Calculated properties

Compound  Symmetry  Case  Functional  Remark  Result  lab value
ZnSnSSe  -  2D sheet, +1% uniaxial strain in its plane, at right angles to a shortest lattice vector  GGA-PBEsol  -  lattice constant a 3.914 Å; lattice constant b 4.638 Å; mean distance to the nearest neighbour 2.400 Å; height between the outermost atoms 2.611 Å; shortest distance from S to its first shell of neighbours 2.278 Å; longest distance from S to its first shell of neighbours 2.278 Å  -
SnHfO4  No. 65  +2% uniaxial strain along [010]  GW (G0W0@PBE)  -  calculated band gap 3.89 eV  -
Cs2Zn3N2S  P6/mmm  -  MACE-MPA-0+D3(BJ) (machine-learned potential)  -  energy of formation -0.09 eV per atom  -
wurtzite SiGe  P63mc  -  GFN1-xTB (tight binding)  -  volume 23.2 Å³ per atom  -
CaMgW2Se8  I-4  -  GGA-PBEsol  -  lattice constant a 6.164 Å; lattice constant c 16.44 Å; density 5.656 g/cm³; mean distance to the nearest neighbour 2.415 Å  -
beta-Si3N4  P63/m  -  DFT-LDA  without LO-TO splitting  top optical phonon 1054 cm⁻¹  highest zone-centre phonon 1045 cm⁻¹ (beta, ceramic, 300 K, micro-Raman)
MoNb7N8  P2/m  -  WC  -  volume 10.6 Å³ per atom  -
PtAgCu2  Pmm2  -  GGA-PBEsol  -  energy of formation 0.02 eV per atom  -
TiHfO4  No. 7  -  MACE-MPA-0 (machine-learned potential)  -  volume 10.9 Å³ per atom  -
CdMg6Se3Te4  R3m  -  DFT-LDA  -  energy of formation -0.88 eV per atom  -
Ti3ZrO8  No. 21  +1.6% biaxial strain in the (010) plane  GGA-PBE  -  mean electron mass 0.67 electron masses  -
Al5Pt  No. 123  -  GGA-PBE  -  volume 15.9 Å³ per atom  -